With hybrid DFT (HSE06), we obtain for LuBi2O4Cl (P4/mmm, No. 123) a theoretical density of 8.743 g/cm3, a nearest-neighbor distance averaged over all atoms of 2.374 Å, a unit-cell edge length a of 3.827 Å, a unit-cell edge length c of 8.978 Å and an average nearest-neighbor distance at the 4-coordinate Bi site of 2.212 Å. As measured, it has a = 3.823, c = 8.856 Å (powder X-ray diffraction).
With DFT (r2SCAN), we obtain for CrCu3 (Fm-3m, No. 225) (remark: not the ground state) a theoretical density of 8.086 g/cm3, a nearest-neighbor distance averaged over all atoms of 2.529 Å, a unit-cell edge length a of 5.841 Å and an average nearest-neighbor distance at the 8-coordinate Cr site of 2.529 Å.